Computed values

- ordered AlAs0.875P0.125 in F-43m: r²SCAN+rVV10 formation energy -0.6 eV/atom
- strontium aluminum oxide (Sr2Al2O5) in Ima2: hybrid DFT (HSE06) formation energy -3.0 eV/atom
- monoclinic ZnAs2: r²SCAN+rVV10 formation energy -0.2 eV/atom; vs measured: formation enthalpy -7.6 kcal/mol, or -0.11 eV/atom (298 K)
- fcc Zn: DFT (r2SCAN) formation energy 0.0 eV/atom
- β-MnS: r²SCAN+rVV10 formation energy -1.1 eV/atom; vs measured: formation enthalpy -47.6 kcal/mol (β, sphalerite, 298 K)
- A15 V3Sb in Pm-3n: DFT (r2SCAN) formation energy -0.3 eV/atom
- scandium zirconium oxide (Sc2Zr5O13) in R3: DFT (r2SCAN) formation energy -3.7 eV/atom
- potassium terbium telluride (KTbTe4) in P4/nbm: DFT (PBEsol) formation energy -0.9 eV/atom
- Cu2HgGeTeSe3 in Cm: r²SCANh formation energy -0.3 eV/atom
- Li8GeO6 in P6_3cm: DFT (r2SCAN) formation energy -2.1 eV/atom
- strontium gold antimonide (Sr2AuSb) in Fm-3m: r²SCAN+rVV10 formation energy -1.1 eV/atom
- perovskite SrHfS3: r²SCAN+rVV10 formation energy -2.1 eV/atom
- cotunnite-type SrH2 in Pnma: optB86b-vdW formation energy -0.6 eV/atom; vs measured: formation enthalpy -180 kJ/mol, or -0.622 eV/atom (orthorhombic)
- HgBi2 in P-3m1: DFT (r2SCAN) formation energy 0.1 eV/atom
- copper indium telluride (CuIn5Te8) in P-4: r²SCAN+rVV10 formation energy -0.4 eV/atom
- high-temperature GeSe2: r²SCAN+rVV10 formation energy -0.3 eV/atom; vs measured: formation enthalpy -102 kJ/mol (by combustion calorimetry in fluorine)
- radium strontium oxide (RaSr2O3) in P-3m1: DFT (r2SCAN) formation energy -2.8 eV/atom
- intermetallic Er2PtAu in Pmc2_1: DFT (r2SCAN) formation energy -1.2 eV/atom
- silver magnesium indium telluride (AgMg2InTe4) in I-42m: r²SCAN+rVV10 formation energy -0.7 eV/atom
- rock-salt LaSe in Fm-3m: DFT (PBEsol) formation energy -2.0 eV/atom; vs measured: formation enthalpy -398.5 kJ/mol (298 K)
- Y2Ge2O7 in P4_12_12: DFT (r2SCAN) formation energy -2.8 eV/atom
- holmium platinum arsenide (HoPtAs) in P6_3/mmc: DFT (r2SCAN) formation energy -1.4 eV/atom
- SrGeSe2 in Pmc2_1: r²SCAN+rVV10 formation energy -1.3 eV/atom
- PbSb2O6-type SrSb2O6 in P-31m: hybrid DFT (HSE06) formation energy -1.9 eV/atom
- GeIrO4 in Cmmm: DFT (r2SCAN) formation energy -1.3 eV/atom
- ZnInAsSe in R3m: r²SCAN+rVV10 formation energy -0.5 eV/atom
- CdGaSbTe in R3m: DFT (r2SCAN) formation energy -0.4 eV/atom
- Rh3Cu in I4/mmm: DFT (r2SCAN) formation energy 0.0 eV/atom
- titanium molybdenum nitride (TiMoN2) in P6_3/mmc: DFT (r2SCAN) formation energy -1.1 eV/atom
- barium rhodium oxide (Ba3RhO5) in Immm: DFT (r2SCAN) formation energy -2.3 eV/atom
- tantalum molybdenum oxide (TaMo2O6) in P4_2/mnm: DFT (r2SCAN) formation energy -2.4 eV/atom
- TiTa5C5 in C2/m: DFT (r2SCAN) formation energy -0.8 eV/atom